DFT-PBEsol predicts that MgCdSSe (R3m) (+1.5% uniaxial deformation along [11-20]) has a volume per atom of 25.5 Å3/atom.
DFT-PBE predicts that Cs2SrV4O12 (P4/mmm) (at 6 gigapascals) has a volume per atom of 17.4 Å3/atom. Measurements on Cs2SrV4O12 (P4/mmm) at ambient pressure find a volume of 18.40 Å³/atom (diffraction).
DFT-PBEsol predicts that TiW (Cmmm) (-1% (001) biaxial strain) has a volume per atom of 15.5 Å3/atom.
rigid-ion Morse (force field) gives cubic BaTiO3 (Pm-3m) (-1.2% biaxial strain in the (111) plane) a volume per atom of 12.6 Å3/atom. Measurements on unstrained BaTiO3 (Pm-3m) find a volume of 12.86 Å³/atom (diffraction).
DFT-PBE predicts that CaTiO2Se (Amm2) has a volume per atom of 16.6 Å3/atom.
DFT-PBEsol gives cubic perovskite SnHfO3 (at 3 gigapascals) a volume per atom of 13.5 Å3/atom.
DFT-PBEsol gives NaVO2 (C2/m) (+0.8% biaxial strain in the (100) plane) a volume per atom of 10.1 Å3/atom.
DFT-r2SCAN predicts that Nb5N6 (P63/mcm) (+1.5% (0001) biaxial strain) has a volume per atom of 11.4 Å3/atom. In the lab, unstrained Nb5N6 (P63/mcm) shows a volume of 11.02 Å³/atom (diffraction).
optB88-vdW predicts that Ge2BiSb3Te8 (C222) has a volume per atom of 33.5 Å3/atom.
DFT-PBEsol gives alpha-sodium molybdate (+1% (001) biaxial strain) a volume per atom of 13.6 Å3/atom. Experimentally, unstrained Na2MoO4 (Fd-3m) has a volume of 13.50 Å³/atom (298 K, diffraction).
DFT (LDA) predicts that ordered Ge0.5Si2.5N4 (Pm) (+0.8% (010) biaxial strain) has a volume per atom of 10.7 Å3/atom.
Tersoff (force field) predicts that ordered Ge0.7Si0.3 (R3m) (-0.5% (11-20) biaxial strain) has a volume per atom of 21.6 Å3/atom.
DFT-PBE gives ordered Cd0.5Zn0.5H2 (Cmmm) a volume per atom of 10.3 Å3/atom.
MACE-MPA-0 (machine-learned potential) gives Na3MnCPO7 (P21/m) (-2% uniaxial deformation along [001]) a volume per atom of 12.5 Å3/atom. Measurements on unstrained Na3MnCPO7 (P21/m) find a volume of 12.04 Å³/atom (diffraction).
DFT-r2SCAN gives ordered PbS0.25Se0.75 (Pmmm) a volume per atom of 28.8 Å3/atom.
PET-OMat-S (machine-learned potential) predicts that HfTi2Fe (P4/mmm) has a volume per atom of 16.2 Å3/atom.